Calculated properties

When CuSc<sub>8</sub>Al<sub>7</sub>F<sub>48</sub> (space group P-1) is calculated with r2SCAN (remark: the magnetic order is undecided), the net spin moment is 0.0 μ_B/atom.

We ran r2SCAN on a (310)-oriented Tm<sub>4</sub>HfN<sub>5</sub> surface (space group I4/m) and found that its γ<sub>surf</sub> is 1.4 J m⁻².

When beta-Co (non-spin-polarized) is calculated with r2SCAN, the mean atomic volume is 10 Å^3/atom. In experiments on Co (Fm-3m), the volume is 11.17 Å³/atom (diffraction).

When a (010)-oriented HfGeTe<sub>4</sub> surface (space group Cmc2<sub>1</sub>) is calculated with r2SCAN+rVV10, the electron affinity χ from a semilocal functional is 4.24 eV and the semilocal IP is 4.60 eV.

When YZrSn (space group P4/nmm) is calculated with r2SCAN+rVV10, the net spin moment is 0.0 μ_B/atom.

We ran r2SCAN+rVV10 on the (111) surface of PdIn2 (space group Fm-3m) and found that its workfunction is 4.2 eV.

When Ag2CdGeS4 (space group Pna21) is calculated with an optimally tuned hybrid with spin-orbit coupling, the calculated energy band gap is 2.4 eV. In experiments on it, the band gap is 2.32 eV (orthorhombic, Pna2_1).

We ran HSE06+D3 on Nd2NI3 (space group C2/m) and found that its mean atomic volume is 31 Å^3/atom.

When Ba2Bi (space group I4/mmm) is calculated with PBEsol, the mean atomic volume is 43 Å^3/atom.

We ran evGW0 from r2SCAN on Au2SnO3 (space group P212121) and found that its evGW0 direct band gap is 0.97 eV.

When Ta<sub>5</sub>Mo<sub>4</sub>Mn (space group P4/mmm) is calculated with r2SCAN (remark: 65% if the elements aren't told apart), the Wulff area ratio A<sub>hkl</sub>/A<sub>total</sub> for the dominant form is 42.4 %.

When Hf<sub>2</sub>ZrGe<sub>2</sub> (space group Cmmm) is calculated with r2SCAN, the formation energy is -0.8 eV/atom.

We ran r2SCAN on Mn3FeGe2 (space group Ibam) and found that its formation energy is -0.2 eV/atom.

We ran r2SCAN+rVV10 on Pr<sub>2</sub>NBr<sub>2</sub>Cl (space group Ibam) and found that its mean atomic volume is 25 Å^3/atom.

We ran r2SCAN on Mn5Co2 (space group R-3m) and found that its D<sub>calc</sub> is 7.31 g/cm³, its ΔE vs. competing phases is 65 meV per atom, its cohesive energy is 3.79 eV/atom and its N(E<sub>F</sub>) is 0.49 per eV per atom.

We ran r2SCAN on Sc<sub>3</sub>GaN (space group Pm-3m) and found that its ρ(300 K) for 8 nm × 8 nm wire from r2SCAN is 49.4 micro-ohm cm.